Compound, Symmetry, Case, Functional, Remark, Result, experiment
calcium cyanamide, R-3m, pressure: 10 GPa, PBEsol, without LO-TO splitting, highest zone-center phonon frequency 2133 cm-1, "CaCN2 (R-3m) at ambient pressure: highest zone-centre phonon = 2031 cm⁻¹ (powder, IR absorption)"
antifluorite sodium selenide, -, -, GW (G0W0@PBE), -, calculated band gap 3.56 eV, -
MgCdS2, P3m1, -1.5% uniaxial strain along [0001], PET-OMAD-S+D3(BJ) (machine-learned potential), -, "energy relative to the unstrained cell 0.923 meV/atom; uniaxial stress, positive in tension -0.836 GPa", -
GaBNP, P3m1, "(0001) plane strained biaxially by +3.6%, remaining dimensions unchanged", PBEsol, -, "energy relative to the unstrained cell 36.79 meV/atom; mean in-plane stress, positive in tension 13.09 GPa", -
InTi3N, Pm-3m, -, PBEsol, -, lowest optical phonon at the zone centre (negative if imaginary) 170.8 cm⁻¹, -
NaCl-type yttrium monosulfide, -, -, PET-OMAD-S (machine-learned potential), -, shear modulus (Hill average) 40.73 GPa; Young's modulus (Hill average) 107.1 GPa; elastic constant C11 244.8 GPa; elastic constant C12 21.95 GPa; elastic constant C44 17.49 GPa; Poisson's ratio (Hill average) 0.315, "shear modulus = 48.9 GPa (from the elastic constants, on a single crystal), Young's modulus = 125.5 GPa (single crystal, isotropic average of ultrasonic single-crystal elastic constants), C11 = 250 GPa, C12 = 20 GPa, C44 = 30 GPa, Poisson's ratio = 0.284 (NaCl type, polycrystal)"
ordered Hf0.25Ti0.75C, P4/mmm, -, PET-MAD-S 1.6 (machine-learned potential), -, formation energy -1.03 eV/atom, -
B2 ScCu, -, -, PBEsol, -, density of states within about 0.2 eV of the Fermi level 0.669 states/eV per atom; mean Fermi velocity 4.966 10⁵ m/s; shear modulus (Hill average) 43.64 GPa; Young's modulus (Hill average) 114.0 GPa; elastic constant C11 142.5 GPa; elastic constant C12 76.14 GPa, -
orthorhombic calcium chloride, Pnnm, -, PBEsol, -, calculated smallest direct gap 5.376 eV, "band gap = 10.5 eV (single crystal, XPS and quantum yield)"
Sr3PbTe4, Pm-3m, -, PBEsol, -, mean electron effective mass 0.14 m_e, -
TiVSi4, F222, -, r²SCAN, -, formation energy -0.48 eV/atom, -
ordered Hf0.5Ti0.5Si2, F222, -, PBEsol, -, bulk modulus 148 GPa, -